Formula	Symmetry	experiment	Method	B$_{0}$ [GPa]
Na2O	Pn-3m	Na2O (Fm-3m): bulk modulus 55.6 GPa (synchrotron powder X-ray diffraction in a diamond anvil cell)	PET-OMat-S (machine-learned potential)	26
C$_{3}$SiZr$_{2}$	Cm, monoclinic	-	PET-OMat-S (machine-learned potential)	170
CdPb$_{4}$SeTe$_{4}$	R3m, rhombohedral	-	PET-OMat-S (machine-learned potential)	37
CuNi$_{2}$S$_{4}$	Fd-3m, cubic	-	SevenNet-0 (machine-learned potential)	110